DFT results

Z phase (NbCrN), (001)-plane biaxial strain: -1.2% | LAK | calculated VBM–CBM gap: 0.00 eV
YLi3 (Fm-3m) | rev-vdW-DF2 | calculated VBM–CBM gap: 0.00 eV
SnSiC2 (R3m), (0001) biaxial strain, ε∥ = +2.4%, ε⊥ = 0 | PBE0@PBE | calculated VBM–CBM gap: 2.47 eV
wurtzite SiGe, (0001)-plane biaxial strain: -0.8% | GW (G0W0 from PBE) | calculated VBM–CBM gap: 0.86 eV; vs experiment: Si0.5Ge0.5 (alloy, amorphous): optical gap 1.43 eV (film, hydrogenated a-Si,Ge:H, about 50 at.% Ge, magnetron sputtered, Tauc plot)
KNaFeF4 (Fmm2) | r²SCAN | calculated VBM–CBM gap: 1.37 eV
CsRbSr2Cl6 (Amm2), +1% biaxial strain in the (001) plane, other dimensions held | HSE06@PBE | calculated VBM–CBM gap: 6.55 eV
TaMo (Cmmm), sheared by +1.2% between the [100] and [010] axes | GGA-PBE | calculated VBM–CBM gap: 0.00 eV
β-tin monoselenide (Cmcm), (010)-plane biaxial strain: +1.5% | rev-vdW-DF2 | calculated VBM–CBM gap: 0.39 eV; vs experiment: unstrained SnSe (Pnma): band gap 0.88 eV (polycrystal, 95% dense, UV-Vis-NIR reflectance)
elpasolite Cs2NaBiF6 (Fm-3m) | WC | calculated VBM–CBM gap: 4.96 eV
Mg2ZrTiO6 (P4/mmm) | LDA | calculated VBM–CBM gap: 0.58 eV
VWN2 (P-3m1) | GGA-PBE | calculated VBM–CBM gap: 0.00 eV
CdMn2O4 (I41/a) | r2SCAN0 (remark: not the ground state) | calculated VBM–CBM gap: 3.50 eV
Ba2SnTiO6 (P4/mmm) | r²SCAN | calculated VBM–CBM gap: 2.26 eV
InAl3P3As (Pmm2) | HSE | calculated VBM–CBM gap: 2.11 eV
MgY2Te4 (P-6m2) | HSE06@PBE | calculated VBM–CBM gap: 1.88 eV
GeSi3O8 (P3) | PW91 | calculated VBM–CBM gap: 4.96 eV